Crystal  Space group  Case  Method  Result  experiment
Th<sub>7</sub>Fe<sub>3</sub>  P6<sub>3</sub>mc  compare: elements  RPBE  volume in RPBE 25.96 Å³ per atom; formation energy in RPBE -0.100 eV per atom; largest moment on an atom in RPBE 0.00 μB  -
YAlB<sub>4</sub>  Cmmm  compare: mixture  RPBE  volume in RPBE 10.41 Å³ per atom; formation energy in RPBE -0.474 eV per atom  -
BaAuO<sub>2</sub>Br  Ama2  compare: mixture  RPBE  volume in RPBE 24.05 Å³ per atom; formation energy in RPBE -1.121 eV per atom  -
Li<sub>4</sub>Fe<sub>2</sub>Zr<sub>2</sub>O<sub>9</sub>  Cmmm  compare: mixture  RPBE  volume in RPBE 11.47 Å³ per atom; formation energy in RPBE -2.163 eV per atom; largest moment on an atom in RPBE 3.63 μB  -
BaLu2ZnO5  Pnma  compare: mixture  RPBE  volume in RPBE 14.10 Å³ per atom; formation energy in RPBE -2.640 eV per atom  -
YCu<sub>2</sub>Si<sub>2</sub>  I4/mmm  compare: elements  RPBE  volume in RPBE 16.24 Å³ per atom; formation energy in RPBE -0.577 eV per atom  -
WCoP  Pnma  compare: mixture  RPBE  volume in RPBE 12.40 Å³ per atom; formation energy in RPBE -0.388 eV per atom  -
NiScAsO6  P312  compare: mixture  RPBE  volume in RPBE 10.64 Å³ per atom; formation energy in RPBE -1.501 eV per atom  -
Gd(OH)<sub>3</sub>  P2<sub>1</sub>  compare: structure  RPBE  volume in RPBE 11.04 Å³ per atom; formation energy in RPBE -1.753 eV per atom; largest moment on an atom in RPBE 6.84 μB  Gd(OH)3 (P63/m): volume = 9.00 Å³/atom (diffraction)
ordered CuTe<sub>0.5</sub>S<sub>1.5</sub>  Cm  compare: mixture  RPBE  volume in RPBE 34.50 Å³ per atom; formation energy in RPBE -0.074 eV per atom  -
YPtIn  P-62m  compare: mixture  RPBE  volume in RPBE 22.64 Å³ per atom; formation energy in RPBE -0.981 eV per atom  -
CsCl-type MgPd  Pm-3m  compare: elements  RPBE  volume in RPBE 16.74 Å³ per atom; formation energy in RPBE -0.711 eV per atom  volume = 15.78 Å³/atom (diffraction)